We ran PBEsol on IrMn8 (I4/mmm) (remark: not the ground state; doubtful: two programs disagree under PBEsol) and found that its DOS near EF (about ±0.2 eV) is 1.445 states/eV per atom.
We ran vdW-DF-cx on BaMn2Sn2 (I4/mmm) and found that its DOS near EF (about ±0.2 eV) is 0.409 states/eV per atom and its largest on-site spin moment is 3.496 μB.
We ran mBEEF on Zr4PdNi (I422) and found that its DOS near EF (about ±0.2 eV) is 1.050 states/eV per atom.
We ran sX-LDA on RuPd2NiSi4 (Pm) and found that its DOS near EF (about ±0.2 eV) is 0.153 states/eV per atom.
We ran MS2 on Sc4SiSe3 (Cmmm) and found that its DOS near EF (about ±0.2 eV) is 0.415 states/eV per atom.
When a sheet of MoReS4 is calculated with LDA, the DOS near EF (about ±0.2 eV) is 0.480 states/eV per atom.
We ran PBEsol on Al4GaN4As (I-4m2) (-1.5% axial strain in the [001] direction) and found that its DOS near EF (about ±0.2 eV) is 0.122 states/eV per atom, its strain energy is 0.926 meV per atom and its uniaxial stress (tension positive) is -1.627 GPa.
When CaNi2GeSi (P4/nmm) is calculated with r2SCAN+rVV10, the DOS near EF (about ±0.2 eV) is 0.492 states/eV per atom.
We ran PBEsol on Ru4IrCo (P3m1) (-2.4% axial strain in the [11-20] direction) and found that its DOS near EF (about ±0.2 eV) is 0.886 states/eV per atom, its spin polarization near the Fermi level is -3.33 %, its largest on-site spin moment is 1.233 μB, its strain energy is 13.32 meV per atom and its uniaxial stress (tension positive) is -13.90 GPa.
When Nb2Co3Cu (R-3m) ((10-10) biaxial strain, ε = -1%) is calculated with LDA, the DOS near EF (about ±0.2 eV) is 1.356 states/eV per atom.
We ran PBEsol on Pb2IrO4 (I4/mmm) and found that its DOS near EF (about ±0.2 eV) is 0.512 states/eV per atom.
We ran r2SCAN+D3(BJ) on ZrSeTe (P21/m) (under an applied pressure of 4 GPa) and found that its DOS near EF (about ±0.2 eV) is 0.177 states/eV per atom.
When HfPdCuIn (F-43m) is calculated with r2SCAN, the DOS near EF (about ±0.2 eV) is 0.361 states/eV per atom, the average electron speed at the Fermi level is 5.427 10⁵ m/s, the isotropic shear modulus μ (Hill approximation) is 43.91 GPa, the VRH Young's modulus is 120.2 GPa, the elastic constant C11 is 175.8 GPa and the elastic constant C12 is 139.7 GPa.
When SiSn (Pm-3m) is calculated with WC, the DOS near EF (about ±0.2 eV) is 0.547 states/eV per atom and the average electron speed at the Fermi level is 13.35 10⁵ m/s.
We ran HSE06 on WCo (Pm-3m) (remark: not the ground state) and found that its DOS near EF (about ±0.2 eV) is 0.389 states/eV per atom, its spin polarization near the Fermi level is 4.07 % and its largest on-site spin moment is 1.978 μB.
When YAgCuPb (F-43m) is calculated with LDA, the DOS near EF (about ±0.2 eV) is 0.325 states/eV per atom and the average electron speed at the Fermi level is 8.622 10⁵ m/s.
When HfTi2Te6 (P-31m) (-2.4% biaxial strain in the (0001) plane) is calculated with r2SCAN+D3(BJ) (remark: doubtful: the average over energy may be far from the value at the Fermi level itself, and can even change the other way), the DOS near EF (about ±0.2 eV) is 0.401 states/eV per atom.
We ran PBEsol on La2Ir3NiP4 (P-4m2) and found that its DOS near EF (about ±0.2 eV) is 0.567 states/eV per atom.
When 2H-NbSe2 (uniaxial [11-20] strain of +2%, laterally clamped) is calculated with GFN1-xTB (tight binding) (remark: doubtful: this method may have relaxed the cell to another structure than the given one), the DOS near EF (about ±0.2 eV) is 1.196 states/eV per atom, the strain energy is -36.88 meV per atom and the uniaxial stress (tension positive) is -4.045 GPa.
When La2Zn5Al3 (P-4m2) (under an applied pressure of 3 GPa) is calculated with r2SCAN+SOC (remark: doubtful), the DOS near EF (about ±0.2 eV) is 0.362 states/eV per atom.
We ran rev-vdW-DF2 on NbPt2SSe5 (Cm) and found that its DOS near EF (about ±0.2 eV) is 0.477 states/eV per atom.
When SrMg5Ge2O (Cm) is calculated with PBEsol, the DOS near EF (about ±0.2 eV) is 0.256 states/eV per atom.
When MnMo7 (P4/mmm) ((100) biaxial strain, ε = -0.8%) is calculated with v2-sregTM, the DOS near EF (about ±0.2 eV) is 0.773 states/eV per atom, the spin polarization near the Fermi level is 30.01 % and the largest on-site spin moment is 2.230 μB.
We ran LDA on Fe2Pd3Pt2Ni (Amm2) (-4.5% axial strain in the [010] direction) and found that its DOS near EF (about ±0.2 eV) is 1.057 states/eV per atom, its spin polarization near the Fermi level is -30.97 % and its largest on-site spin moment is 2.765 μB.
When Ge3Si4C3 (R3m) is calculated with r2SCAN (remark: doubtful), the DOS near EF (about ±0.2 eV) is 0.124 states/eV per atom.
We ran LDA on TiPtSn (P63/mmc) and found that its DOS near EF (about ±0.2 eV) is 0.834 states/eV per atom.
We ran vdW-DF-cx on ordered Ti2Sn0.5Si0.5C (P-6m2) (-1% axial strain in the [11-20] direction) and found that its DOS near EF (about ±0.2 eV) is 0.406 states/eV per atom.
Measurements on unstrained Mn2AlB2 (Cmmm) find an ordered moment of 0.71 μB (for Mn, at 1.6 K, by neutron diffraction). When Mn2AlB2 MAB phase ((100) biaxial strain, ε = +2.4%) is calculated with r2SCAN, the DOS near EF (about ±0.2 eV) is 0.342 states/eV per atom, the spin polarization near the Fermi level is 68.93 % and the largest on-site spin moment is 0.567 μB.
When gray As (under an applied pressure of 1 GPa) is calculated with HSE06+D3(BJ), the DOS near EF (about ±0.2 eV) is 0.037 states/eV per atom.
We ran PBEsol on IrF4 (Fdd2) and found that its DOS near EF (about ±0.2 eV) is 0.699 states/eV per atom, its spin polarization near the Fermi level is -89.59 % and its largest on-site spin moment is 0.657 μB.
We ran PBEsol on MoRh3Al2 (P4/mmm) (+1.5% axial strain in the [001] direction) (remark: doubtful: the average over energy may be far from the value at the Fermi level itself, and can even change the other way) and found that its DOS near EF (about ±0.2 eV) is 0.413 states/eV per atom.
When ordered Sn0.5Ge0.25Si0.25N (I-4) (in the Zn2GeSiN4 lattice) is calculated with r2SCAN, the DOS near EF (about ±0.2 eV) is 0.258 states/eV per atom.